First-principles data

Task: estimate the r2SCAN+D3(BJ) result for Sn4Se5S3 (space group Cm) (-1% axial strain in the [100] direction).
Answer: calculated energy band gap 0.69 eV

Task: estimate the PBE+D3(BJ) result for ZrSnS3Te (space group P3m1) ((0001)-plane biaxial strain: -1.5%).
Answer: mean density of states in a window of roughly ±0.4 eV centred on E_F 0.265 states/eV per atom, E(ε) − E(0) 3.717 meV/atom and ⟨σ_∥⟩ (tension positive) -1.589 GPa

Task: estimate the PBEsol+D3 result for orthorhombic MgSiN2 (space group Pna21) (-0.8% biaxial strain in the (001) plane).
Answer: hole effective mass (harmonic mean over directions) 1.422 m0

Q: What does PBE give for Sr2MnGa3As4 (space group P2/m)?
A: The formation energy is -0.53 eV/atom.

Q: What does PBE0 give for ScCuOS (space group Pmm2)?
A: The calculated minimum direct band gap is 2.189 eV.

Q: What does LDA give for Ge4SSeTe2 (space group C2/m)?
A: The formation energy is -0.16 eV/atom.

Experiment gives SiC (24-layer polytype, R3m) at ambient pressure a volume of 10.37 Å³/atom (diffraction).
Task: estimate the PET-OMat-S+D3(BJ) (machine-learned potential) result for 24R-carborundum (under 16 GPa pressure).
Answer: mean atomic volume 9.6 Å3/atom

Task: estimate the PET-OMAD-S+D3(BJ) (machine-learned potential) result for Ga5AlP3As3 (space group Pm) ((010)-plane biaxial strain: +1.2%).
Answer: E(ε) − E(0) 2.880 meV/atom and ⟨σ_∥⟩ (tension positive) 1.836 GPa